Simulation summary

Q: What does BLYP give for Bi₂SbS₂ (No. 12) (remark: doubtful: it includes the strain energy of another functional's geometry)?
A: The formation energy from the elements is -0.15 eV per atom.

Task: estimate the rVV10 result for C₁₄H₁₂N₂O₄ (No. 2) (at 1.5 GPa).
Answer: lowest q = 0 optical phonon frequency ν_opt (minus sign if imaginary) 65.10 cm^-1

Task: estimate the r2SCAN meta-GGA result for La2RhGa4Ge2 (I4/mmm).
Answer: mass per unit volume 7.004 g/cm³, avg. NN distance rNN 2.747 Å, a 4.369 Å, lattice parameter c 20.00 Å and average distance from the Ga site to its 11 nearest neighbors 2.919 Å

Q: What does optPBE-vdW give for Nb3GeO6 (P6322)?
A: The mean density of states in a window of roughly ±0.4 eV centred on EF is 0.454 states/eV per atom.

Task: estimate the HSE06 hybrid DFT result for Zn₂Pb₂SSe₃ (No. 156).
Answer: theoretical direct gap Eg,dir 1.961 eV

Q: What does r2SCAN meta-GGA give for VNb₂ZrSi₄ (No. 47) (at 12 GPa)?
A: The a is 3.516 Å, the unit cell dimension b is 4.445 Å, the lattice parameter c is 7.462 Å, the mass per unit volume is 6.270 g/cm³, the avg. NN distance rNN is 2.550 Å and the average distance from the Zr site to its 12 nearest neighbors is 2.762 Å.

Q: What does HSE06 hybrid DFT give for LaLuSi2 (Amm2)?
A: The S-wave velocity of the polycrystalline material is 2.883 km/s and the Debye temperature derived from elastic moduli is 334.1 K.

Task: estimate the SevenNet-l3i5 (machine-learned potential) result for Ca₂Ni₂Cu (No. 71).
Answer: lowest q = 0 optical phonon frequency ν_opt (minus sign if imaginary) 102.7 cm^-1

Task: estimate the DFT (PBEsol) result for L12 FePt₃ (No. 221) (at 5 GPa) (remark: not the ground state).
Answer: mean atomic volume 14.1 Å3/atom
When FePt3 (Pm-3m) at ambient pressure is measured, the volume is 14.42 Å³/atom (diffraction).

Q: What does PET-OMat-S (machine-learned potential) give for MgGaSbS (No. 160)?
A: The Voigt–Reuss–Hill shear modulus is 21.93 GPa, the Young's modulus (Voigt–Reuss–Hill average) is 56.83 GPa, the elastic stiffness c11 is 88.69 GPa, the elastic stiffness c12 is 34.20 GPa, the elastic stiffness c13 is 23.80 GPa and the elastic stiffness c33 is 78.80 GPa.

Q: What does r²SCAN-L give for BaFeRhO₆ (No. 149) (remark: doubtful)?
A: The net magnetic moment μ is 0.11 Bohr magnetons per atom.

Q: What does PET-MAD-S 1.6 (machine-learned potential) give for ZrTi6Sn4 (R-3m) (-2% biaxial strain in the (0001) plane)?
A: The mean atomic volume is 18.7 Å3/atom.